Calculated properties

Hf3Rh2CuGaAl2 (Amm2), (010) surface, 12.4 Å film / PET-OMAD-S (machine-learned potential) / specific surface energy: 2.08 J m⁻²
PdCuGa (I4mm), (100) surface, 7.7 Å film / DFT-PBEsol / vacuum work function: 4.56 eV
trigonal LaPdCd (P31m), point defect Cd_La^×, 27-atom cell / DFT-HSE06 / average DOS within approximately ±0.4 eV of the Fermi level: 0.569 states/eV per atom
monoclinic CuHg2BSe4 (C2) / DFT-PBEsol / mean atomic volume: 22.0 Å³ per atom
Sc2CuGa2 (C2/m), neutral Cu vacancy, 30-atom cell, from the pure elements / r2SCAN+D3(BJ)-ATM / energy of formation: 1.56 eV
tetragonal V4CrMn (P4/mmm), (110)-oriented surface, 6.1 Å film / DFT (LDA) / average DOS within approximately ±0.2 eV of the Fermi level: 1.469 states/eV per atom
tetragonal ordered In0.6Ga0.4As0.4Sb0.6 (I-4m2), (100)-oriented surface, 8.7 Å film / optB88-vdW / ionization potential (IP): 4.58 eV
orthorhombic Fe4Ni5 (Immm), (010)-oriented surface, 13.2 Å film / MACE-MPA-0 (machine-learned potential) (remark: doubtful: a label or description may not fit the structure that was computed) / specific surface energy: 2.95 J m⁻²
monoclinic Cd2HgS3 (Cm), point defect P_S (site 2 of 6), 1 in 18 / DFT-r2SCAN / ΔE_sub: 2.33 eV
monoclinic VSbO5 (C2/c), point defect Sn_Sb, 1 in 4 / DFT-PBEsol / net spin magnetization integrated over the cell: 1 μB / largest single-site spin moment (m_max): 0.215 μB
Rb2AsOF5 (I4mm), (100) surface, 5.9 Å film / DFT-HSE06 / theoretical Eg (direct): 5.580 eV
rhombohedral LaPd2Ga (R-3m), point defect Zn_Ga, 1 in 8 / DFT-PBEsol / average DOS within approximately ±0.4 eV of the Fermi level: 0.536 states/eV per atom
orthorhombic Ba2Cu3O5 (Cmmm) / MACE-MPA-0 (machine-learned potential) / mean atomic volume: 15.5 Å³ per atom
MgSnO2 (Ama2), (100) surface, 14.5 Å film / DFT-r2SCAN / ionization potential (IP): 4.64 eV
tetragonal RuRhCo (I4mm), point defect v_Ru^×, 27-atom cell / r2SCAN+rVV10 (remark: doubtful) / net spin magnetization integrated over the cell: 21.36 μB
Ca2Ag, (10-10) film, about 7 Å thick, with Mg for the outermost Ca / DFT-PBEsol / average DOS within approximately ±0.2 eV of the Fermi level: 0.734 states/eV per atom
monoclinic Ca2AlTaO6 (P21/c) / SevenNet-l3i5 (machine-learned potential) / formation enthalpy: -3.08 eV per atom
Si5CGe4 (P1), P substituting for Ge (site 4 of 4), 1 in 12 / DFT-r2SCAN (remark: doubtful: the cells may differ in a second way, such as a distortion that only some of them made, so their differences needn't come from the stated change) / ΔE_sub: -0.14 eV
Ga2PAs (P-4m2), neutral Ga-on-As antisite, 32-atom cell, from the pure elements / PET-OMat-S (machine-learned potential) / energy of formation: 1.86 eV
tetragonal BaMgAu2Zn (I-4m2) / DFT-r2SCAN / average DOS within approximately ±0.2 eV of the Fermi level: 0.401 states/eV per atom
CuInSe2 (I-42m) / DFT-r2SCAN / C33: 32.69 GPa / C44: 7.65 GPa / VRH Poisson's ratio: 0.302 [measured: CuInSe2 (I-42d): Poisson's ratio 0.35 (polycrystal, 295 K, from pulse-echo speeds of sound)]
rhombohedral Mg4Au3Cu (R-3m) / DFT-r2SCAN / lattice parameter a: 4.570 angstrom / c: 22.50 angstrom
tetragonal MgHf2Zr (P4mm) / PET-OMAD-S (machine-learned potential) / formation enthalpy: 0.02 eV per atom
rhombohedral Ag2GaAl4 (R-3m), point defect Cd_Ag, 1 in 8 / MACE-MPA-0 (machine-learned potential) / ΔE_sub: 0.49 eV